Simulation summary

Q: What does PET-OMAD-S (machine-learned potential) give for ZnCdS2 (P3m1, no. 156) (-2% equibiaxial strain in (11-20))?
A: The volume is 21.5 Å³/atom.

Task: estimate the MACE-MPA-0 (machine-learned potential) result for Pb4SeS3 (Pm-3m, no. 221).
Answer: formation energy -0.55 eV/atom

Task: estimate the GW (G0W0@PBE) result for MgHgS2 (P3m1, no. 156) (+2% uniaxial strain parallel to [0001]).
Answer: calculated band gap 1.37 eV

Task: estimate the DFT (r2SCAN) result for SnSi3Ge4 (P3m1, no. 156).
Answer: density of states within about 0.2 eV of the Fermi level 0.061 states/eV per atom

Q: What does r²SCAN+rVV10 give for TiSn2S3Se3 (P3m1)?
A: The calculated band gap is 0.45 eV.

Q: What does DFT (LDA) give for Zn2VSc (P4/mmm, no. 123) (ferromagnetic) (remark: doubtful: it relaxed to a cell whose proportions differ from the given one's by over 8%)?
A: The density of states within about 0.4 eV of the Fermi level is 0.925 states/eV per atom and the largest spin moment on one atom is 0.000 μB.

Task: estimate the GW (G0W0@PBE) result for Sn2S3Se (P3m1, no. 156) (shear strain of +2.25% between the [11-20] and [1-100] directions).
Answer: calculated smallest direct gap 1.683 eV

Task: estimate the PET-OMat-S (machine-learned potential) result for SnTaBa2O6 (P4/mmm, no. 123) (+2.4% equibiaxial strain in (100)).
Answer: energy relative to the unstrained cell 11.83 meV/atom and mean in-plane stress, positive in tension 4.982 GPa

Task: estimate the PET-OMat-S (machine-learned potential) result for BiGaAu2Nd2 (P-6m2, no. 187).
Answer: bulk modulus 67 GPa

Task: estimate the MACE-MPA-0+D3(BJ) (machine-learned potential) result for MgCdZn3S5 (R3m).
Answer: shear modulus (Hill average) 22.81 GPa, Young's modulus (Hill average) 61.68 GPa, elastic constant C11 107.8 GPa, elastic constant C12 51.62 GPa, elastic constant C13 45.36 GPa and elastic constant C33 125.5 GPa

Task: estimate the revTPSS result for TaNbTi2Si8 (Pmm2, no. 25) (remark: doubtful: it includes the strain energy of another functional's geometry).
Answer: formation energy -0.58 eV/atom

Task: estimate the rVV10 result for SnNbTe4 (P3m1, no. 156) (+1.5% equibiaxial strain in (0001)).
Answer: density of states within about 0.2 eV of the Fermi level 0.879 states/eV per atom, energy relative to the unstrained cell 2.979 meV/atom and mean in-plane stress, positive in tension 0.978 GPa

Task: estimate the DFT-PBE result for Zr2Hf3C5 (C2/m, no. 12) (-1.6% uniaxial strain parallel to [001]).
Answer: lattice constant a 10.94 Å, lattice constant b 3.317 Å, lattice constant c 7.962 Å, density 10.22 g/cm³, mean distance to the nearest neighbour 2.322 Å and shortest distance from C to its first shell of neighbours 2.318 Å

Task: estimate the DFT-PBE result for IrNiCu (Fmm2).
Answer: density of states within about 0.2 eV of the Fermi level 1.304 states/eV per atom, mean Fermi velocity 2.797 10⁵ m/s, spin polarisation near the Fermi level -24.03 % and largest spin moment on one atom 0.557 μB

Q: What does DFT (r2SCAN) give for HgCdSeTe (Pmm2, no. 25) (shear strain of +3.6% between the [001] and [010] directions)?
A: The energy relative to the unstrained cell is 2.514 meV/atom and the shear stress is 0.701 GPa.

In experiments on ZnTe (P63mc), the band gap is 2.3 eV (nanostructure, micro-photoluminescence of single nanowires at room temperature).
Q: What does AM05 give for wurtzite zinc telluride?
A: The calculated band gap is 1.29 eV.

Q: What does DFT (LDA) give for Cu4PtRuCo2 (P4mm, no. 99)?
A: The density of states within about 0.2 eV of the Fermi level is 0.801 states/eV per atom, the spin polarisation near the Fermi level is -18.95 % and the largest spin moment on one atom is 1.594 μB.

Task: estimate the DFT-PBE result for CuCoZr2 (Pm, no. 6) (+0.75% uniaxial strain parallel to [001]).
Answer: density of states within about 0.2 eV of the Fermi level 0.889 states/eV per atom and mean Fermi velocity 2.301 10⁵ m/s

When NbSe2 (P63/mmc) is measured, the volume is 21.44 Å³/atom (diffraction).
Task: estimate the GFN1-xTB (tight binding) result for niobium diselenide (P63/mmc, no. 194).
Answer: volume 17.5 Å³/atom

Task: estimate the DFT-PBE result for SnMg2GeO6 (R3, no. 146).
Answer: calculated band gap 2.99 eV

Task: estimate the PET-MAD-S 1.6 (machine-learned potential) result for Nb2TaTiN4 (P3m1, no. 156) (-3% equibiaxial strain in (0001)).
Answer: volume 9.8 Å³/atom

Task: estimate the RPBE result for NiSi2 (Fm-3m).
Answer: density of states within about 0.2 eV of the Fermi level 0.303 states/eV per atom and mean Fermi velocity 6.861 10⁵ m/s

Task: estimate the PBEsol+U result for PbTiBa2O6 (Fm-3m, no. 225).
Answer: electron effective mass 0.39 m_e

Task: estimate the rev-vdW-DF2 result for Pd2PBr (P-6m2).
Answer: calculated band gap 0.00 eV

Q: What does SCAN give for SnGeS2 (P21/m) (remark: doubtful)?
A: The electron effective mass is 0.24 m_e.

Task: estimate the DFT (r2SCAN) result for Si3GeGa2 (F222, no. 22).
Answer: density of states within about 0.2 eV of the Fermi level 0.342 states/eV per atom

Q: What does LAK give for HfZrO4 (P-4m2) (+1.5% biaxial strain in the (100) plane)?
A: The volume is 11.7 Å³/atom.

Q: What does PET-OMat-S (machine-learned potential) give for Ni3Pt (Pm-3m, no. 221) (at the lattice parameters of MnNi3) (remark: without LO-TO splitting)?
A: The highest zone-center phonon is 302 cm-1.

Task: estimate the DFT-PBEsol result for MgSnSiGeN4 (Cm, no. 8) (+1% equibiaxial strain in (001)).
Answer: energy relative to the unstrained cell 1.882 meV/atom and mean in-plane stress, positive in tension 2.534 GPa

Task: estimate the DFT-PBE result for AlGa3InY3N8 (Pm, no. 6) (+2% uniaxial strain parallel to [001]).
Answer: hole mass (harmonic mean over directions) 2.379 m_e, energy relative to the unstrained cell 2.225 meV/atom and uniaxial stress, positive in tension 2.577 GPa

Task: estimate the PET-MAD-S 1.6 (machine-learned potential) result for PdSe2 (Pa-3) (-0.8% biaxial strain in the (111) plane).
Answer: energy relative to the unstrained cell 0.834 meV/atom and mean in-plane stress, positive in tension -0.822 GPa

Q: What does DFT-PBEsol give for SiGeO4 (Pmn21, no. 31)?
A: The electron effective mass is 0.37 m_e.